crystal; symmetry; system; functional; computed Eg [eV]; experiment
Sc2Al3Ge2; C2/m; (100) surface, 14.4 Å film; LDA; 0.00; -
intermetallic HfTa5Mo4; P4/mmm, tetragonal; (110) facet, 9.1 Å thin film; r²SCAN; 0.00; -
intermetallic AuCuSn3; P-1, triclinic; -; r²SCAN; 0.00; -
melilite-type Be2Nd2SiO7; -; -; PBEsol+U; 4.23; -
YbNi2P2; I4/mmm; -; HISS; 0.00; -
SrCoGe2O6; C2/c, monoclinic; (001) facet, 10.5 Å thin film; HSE; 3.72; -
sodium cadmium indium sulfide NaCd2InS4; I-42m, tetragonal; -; HSE; 2.60; -
Mg2CdZnSe4; Cm; (010) surface, 10.4 Å film; HISS; 3.46; -
intermetallic Sr4Mg3Ag; P4/mmm, tetragonal; -; r2SCAN+rVV10; 0.00; -
GePTe3; P21/m; -; r2SCAN+rVV10; 0.00; -
ordered SnS1.6Se0.4; C2/m, monoclinic; sheet, 1-layer; LDA; 0.93; bulk SnS1.6Se0.4 (alloy, P-3m1): band gap = 1.9 eV (300 K, piezoreflectance)
lithium zinc chloride LiZnCl3; Cmc2_1, orthorhombic; sheet, 2 ML; HSE03; 5.85; -